When Pb2Zn2BiSbF2 (space group P4mm) is calculated with r²SCAN, the DOS near E_F (about ±0.2 eV) is 0.134 states/eV per atom.
We ran r²SCAN on RbCdSbCl6 (space group P312) and found that its formation energy per atom is -1.42 eV atom⁻¹.
When B (amorphous) is measured, the smallest direct gap is 1.38 eV (film, from spectral dependence of imaginary permittivity, optical constants). We ran HISS on α-rhombohedral boron (+2.4% biaxial strain parallel to (0001)) and found that its theoretical min. direct gap is 3.209 eV.
As measured, unstrained InTe (Fm-3m) has a volume of 29.22 Å³/atom (diffraction). When indium monotelluride (space group R-3m) (-2.4% biaxial strain parallel to (0001)) is calculated with r2SCAN+D3(BJ), the mean atomic volume is 34.9 Å³/atom.
We ran LDA on Cd3GeI8 (space group R-3m) (+1% biaxial strain parallel to (0001)) and found that its min. optical phonon freq. at Γ (imag. as negative) is 35.62 cm⁻¹.
When Ni2PtCo (space group P4/mmm) is calculated with r²SCAN, the magnetic moment per atom is 1.02 μB/atom.
We ran r²SCAN on CaNiAsN (space group P4/nmm) and found that its DOS near E_F (about ±0.2 eV) is 0.419 states/eV per atom.
When unstrained ZnO (wurtzite, P63mc) is measured, the band gap is 3.2 eV. We ran HSE on zinc oxide (space group P6_3mc) (ε_biax = +1% in the (11-20) plane, all other strains zero) and found that its theoretical min. direct gap is 2.344 eV, its strain energy E_s is 2.362 meV/atom and its average in-plane normal stress (+ tensile, − compressive) is 3.108 GPa.
We ran LDA+SOC on tetragonal TaNi3 (-2.4% biaxial strain parallel to (001)) and found that its DOS near E_F (about ±0.2 eV) is 0.364 states/eV per atom and its average electron speed at the Fermi level is 4.417 10⁵ m/s.
We ran GGA-PBEsol on AgTe2 (space group C2/c) and found that its mean atomic volume is 25.8 Å³/atom.
We ran PET-OMat-S (machine-learned potential) on Ti2PdAu (space group Fm-3m) and found that its mean atomic volume is 16.7 Å³/atom.
When InGa3As4 (space group Pmm2) (-1% biaxial strain parallel to (010)) is calculated with GGA-PBEsol (remark: without LO-TO splitting), the highest Γ-point phonon frequency is 266 cm⁻¹.
We ran GGA-PBEsol on CaZn3Se3Te (space group R3m) and found that its formation energy per atom is -0.80 eV atom⁻¹.
We ran r²SCAN on BaCaAlAu2 (space group I-4m2) (at the lattice parameters of BaCaMgAu2) and found that its DOS near E_F (about ±0.2 eV) is 0.596 states/eV per atom, its orientationally averaged unscreened plasma frequency is 3.632 eV, its Drude ħω_p (ab-plane component) is 3.875 eV, its unscreened plasma frequency along c is 3.089 eV, its bulk resistivity × MFP, directional mean is 19.77 10⁻¹⁶ Ω m² and its resistivity–mean free path product in the basal plane is 16.85 10⁻¹⁶ Ω m².
When unstrained SiC (phase not stated) is measured, the band gap is 2.9 eV. We ran LDA on 27R-silicon carbide (+1% axial strain in the [0001] direction) and found that its theoretical band gap is 1.92 eV.
When Cu2CdSiS2Se2 (space group Fmm2) is calculated with HSE, the formation energy per atom is -0.59 eV atom⁻¹.
We ran PET-MAD-S 1.6 (machine-learned potential) on B3N2P (space group I-4m2) (9 GPa) and found that its mean atomic volume is 7.3 Å³/atom.
We ran PET-OMAD-S (machine-learned potential) on Cu4Zn2Si2Se7S (space group Pm) and found that its bulk modulus B is 71 GPa.
When Al5P3As2 (space group Imm2) is calculated with GFN1-xTB (tight binding), the modulus of rigidity (Hill average) is 34.63 GPa, the Young's modulus (Voigt–Reuss–Hill average) is 89.01 GPa, the Poisson's ratio (Hill) is 0.285, the calculated Vickers hardness (empirical relation) is 5.229 GPa, the longitudinal acoustic velocity (polycrystalline average) is 6.274 km s⁻¹ and the transverse wave speed c_T in a polycrystalline solid is 3.440 km s⁻¹.
When ZrTi2RuN4 (space group R3m) is calculated with r²SCAN, the formation energy per atom is -1.32 eV atom⁻¹.
When YSi2TaO8 (space group I-4m2) is calculated with r2SCAN+D3(BJ), the formation energy per atom is -3.26 eV atom⁻¹.
When PtMnS4 (space group P2/m) is calculated with r2SCAN+rVV10 (remark: not the ground state), the min. optical phonon freq. at Γ (imag. as negative) is 123.8 cm⁻¹.
When InGa3P2As2 (space group P3m1) (4 GPa) is calculated with PET-MAD-S 1.6 (machine-learned potential) (remark: without LO-TO splitting), the highest Γ-point phonon frequency is 389 cm⁻¹.
We ran vdW-DF-cx on WHfSi2 (space group Imm2) and found that its DOS near E_F (about ±0.2 eV) is 0.401 states/eV per atom and its average electron speed at the Fermi level is 4.792 10⁵ m/s.